GW (G₀W₀@r2SCAN) gives SnGe₄Si (Imm2, #44) (at 3 GPa) a calculated band gap of 0.77 eV. HSE06 gives bismuth bromide (C2/m, #12) a calculated band gap of 3.48 eV. rVV10 predicts that Pt₃Se₄Te₂ (P3m1, #156) (+0.8% uniaxial strain along [11-20]) has a calculated band gap of 0.00 eV. HSE06 predicts that SiAs (I4mm) (on the lattice of GeAs) has a calculated band gap of 0.00 eV. Experiment gives unstrained SiAs (C2/m) a band gap of 1.45 eV (powder, diffuse reflectance). r2SCAN predicts that cobalt gallium germanide (Co₃Ga₂Ge₂) (Immm, #71) has a calculated band gap of 0.00 eV. rVV10 predicts that scandium hafnium nitride (Sc₂HfN₂) (R3̄m, #166) has a calculated band gap of 0.00 eV. PBE0 gives In3AlN3As (Cm) a calculated band gap of 1.25 eV. HSE06 predicts that In₄NP₂As (R3m, #160) (at 2 GPa) has a calculated band gap of 0.00 eV. optB86b-vdW+U predicts that MgGa₄P₄S (R3m, #160) (on the lattice of CdGa4P4S) has a calculated band gap of 1.22 eV. MS2 gives MoGe₂C₃ (P3m1, #156) (on the lattice of MoSi2C3) a calculated band gap of 0.00 eV. HSE06 predicts that Ga₆AlAsSb₆ (Imm2, #44) (+1% uniaxial strain along [100], other dimensions held) has a calculated band gap of 0.87 eV. HSE06 predicts that intermetallic Zn₃IrSn₈ (Pm3̄m, #221) has a calculated band gap of 0.00 eV. mBEEF predicts that intermetallic NbMo₂ (Cmmm, #65) has a calculated band gap of 0.00 eV. HSE06+D3(BJ) predicts that magnesium zinc lead bromide (MgZnPb₂Br₈) (C2/m, #12) (-4.5% uniaxial strain along [010]) has a calculated band gap of 3.11 eV. LDA predicts that scandium indium sulfide (ScInS₃) (P2₁/m, #11) has a calculated band gap of 1.55 eV. PBEsol gives barium cadmium tantalate (P3̄m1, #164) a calculated band gap of 3.52 eV. PBEsol gives yttrium silver indium oxide (Y₃Ag₄InO₈) (R3̄m, #166) a calculated band gap of 1.83 eV. r2SCAN gives intermetallic V₂Rh₃ (Immm, #71) (at 16 GPa) a calculated band gap of 0.00 eV. PBEsol predicts that intermetallic Cu₃Sn (Immm, #71) has a calculated band gap of 0.00 eV. As measured, Cu3Sn (Cmcm) has a band gap of 0 eV (metallic, no gap). HISS predicts that MoTiSiC₃ (P3m1, #156) has a calculated band gap of 0.00 eV. r2SCAN predicts that cadmium hafnium arsenide (CdHfAs₂) (R3̄m, #166) (on the lattice of MgHfAs2) has a calculated band gap of 0.00 eV. M05-2X gives 9R perovskite barium metasilicate (-1.5% uniaxial strain along [1-100]) a calculated band gap of 9.25 eV. optB88-vdW predicts that Sr₂ZnNBi (P2₁/m, #11) (remark: doubtful: the gap is so narrow that the bands may be crossed or inverted) has a calculated band gap of 0.11 eV. HISS predicts that intermetallic TiRh₂ (P2/m, #10) has a calculated band gap of 0.00 eV. MS1 gives 2H-SiGe (-2.4% biaxial strain in the (0001) plane) a calculated band gap of 0.91 eV. Measurements on Si0.5Ge0.5 (alloy, amorphous) find an optical gap of 1.45 eV (film, hydrogenated a-Si,Ge:H, about 50 at.% Ge, glow discharge, Tauc plot). TASK gives MgCdSSe (R3m) (-0.75% biaxial strain in the (0001) plane) a calculated band gap of 3.00 eV. r2SCAN predicts that SnGe₃Si₆ (Imm2, #44) (+1.5% biaxial strain in the (100) plane) has a calculated band gap of 0.17 eV. AM05 predicts that ditungsten boride (I4/mcm, #140) (+1.5% biaxial strain in the (110) plane, other dimensions held) has a calculated band gap of 0.00 eV. In experiments on unstrained W2B (I4/mcm), the band gap is 0 eV (a metal, no gap). PBEsol predicts that intermetallic Hf₂Pd₃PtAu₂ (C222, #21) has a calculated band gap of 0.00 eV. HSE06 gives magnesium dititanate (Cmcm, #63) (on the lattice of MgCr2O5) a calculated band gap of 4.42 eV. Experiment gives unstrained MgTi2O5 (pseudobrookite, Cmcm) a band gap of 3.4 eV. HSE06 gives RbLiCd3O4 (Cm) (+0.5% uniaxial strain along [010]) a calculated band gap of 2.09 eV. LDA gives CdZn₂STe₂ (C222, #21) a calculated band gap of 0.00 eV.